{"compound": "Na3Mn2SbO6", "space_group": "C2/m", "method": "hybrid DFT (HSE06)", "volume per atom [Å^3/atom]": 11.8, "measured": "volume 11.72 Å³/atom (298 K, diffraction)"}
{"compound": "Ba2LaTaO6", "space_group": "P2_1/c", "system": "+2.4% (010) biaxial strain", "method": "DFT-PBEsol", "volume per atom [Å^3/atom]": 16.3}
{"compound": "FePdNi", "space_group": "P-6m2", "method": "EAM (force field)", "volume per atom [Å^3/atom]": 12.7}
{"compound": "ordered Al0.5Ga0.5N", "space_group": "P-3m1", "method": "optPBE-vdW", "volume per atom [Å^3/atom]": 9.1}
{"compound": "Cd2Pb3Sn3S8", "space_group": "Pmm2", "system": "+1% uniaxial strain parallel to [100]", "method": "SevenNet-l3i5 (machine-learned potential)", "volume per atom [Å^3/atom]": 24.9}
{"compound": "Zr2AuAg", "space_group": "Pmma", "method": "DFT (r2SCAN)", "volume per atom [Å^3/atom]": 19.9}
{"compound": "Hg4SrAs2", "space_group": "R-3m", "system": "-1.6% uniaxial strain parallel to [11-20]", "method": "DFT (r2SCAN)", "volume per atom [Å^3/atom]": 25.5}
{"compound": "Co4PtNi5", "space_group": "C2/m", "method": "SevenNet-0 (machine-learned potential)", "volume per atom [Å^3/atom]": 11.4}